NaSO4 [P-1], (0 0 1)-oriented surface, 11.5 Å slab
functional: hybrid DFT (HSE06)
calculated smallest valence-to-conduction band gap at the same k-point: 6.787 eV

L12 Fe3Ga
functional: DFT (LDA)
average DOS within approximately ±0.4 eV of the Fermi level: 0.801 states/eV per atom
degree of spin polarisation around E_F: -14.91 %
maximum local spin moment: 2.179 Bohr magnetons
measured: Fe3Ga (Fm-3m): ordered moment = 1.7 μB (for Fe)

Sr2PdZn5 [P2_1/m], substitutional Cu on the Zn site (Cu_Zn) (3-fold site), 1 of 20 replaced
functional: MACE-MPA-0 (machine-learned potential)
substitutional energy: 0.42 eV

YRh2Bi2 [Pmmn], (0 1 0)-oriented surface, 9.5 Å slab
functional: DFT-PBEsol
surface energy σ: 0.88 J m⁻²

RbBeI3 [C2/m]
functional: hybrid DFT (HSE06)
calculated band gap E_g: 4.92 eV

AlB2-type titanium diboride, substitutional Pb on the Ti site (Pb_Ti), 1 of 8 replaced
functional: r²SCAN+SOC
substitutional energy: 10.24 eV

CaMgAu2 [R-3m], (11-20)-oriented surface, 9.3 Å slab
functional: MGGAC
WF: 3.72 eV

1T-palladium diselenide [P-3m1]
functional: rev-vdW-DF2
calculated band gap E_g: 0.00 eV
measured: PdSe2 (orthorhombic, Pbca): band gap = 0.4 eV (polycrystal, thermal gap, p-type)

Be26AsTe27 [F-43m]
functional: WC
remark: doubtful
maximum local spin moment: 0.000 Bohr magnetons

antimony tritelluride (Sb2Te3) [P-3m1], two-dimensional structure, thickness of 3 layers
functional: rVV10
E_vac − E_CBM: 4.58 eV

Zn2SnS4 [P-42m]
functional: hybrid DFT (HSE06)
median ħω of optical transitions: 7.236 eV

Sc2BiS [R-3m], (11-20)-oriented surface, 3.8 Å slab
functional: HLE17
average DOS within approximately ±0.2 eV of the Fermi level: 0.735 states/eV per atom

TaPtTe5 [Cmcm], neutral H in an interstitial position (H_i), supercell of 42 atoms
functional: r²SCAN+rVV10
average DOS within approximately ±0.4 eV of the Fermi level: 0.250 states/eV per atom

Ba2P [Fd-3m], (0 0 1)-oriented surface, 13.1 Å slab
functional: r²SCAN+SOC
surface energy σ: 0.33 J m⁻²

La3N2S [P-3m1], neutral vacant S site (Va_S), supercell of 24 atoms
functional: SCAN+rVV10
average DOS within approximately ±0.4 eV of the Fermi level: 0.370 states/eV per atom

A15 Nb3Bi, neutral vacant Bi site (Va_Bi), supercell of 32 atoms, under bismuth-rich conditions
functional: DFT (r2SCAN)
formation enthalpy: 4.42 eV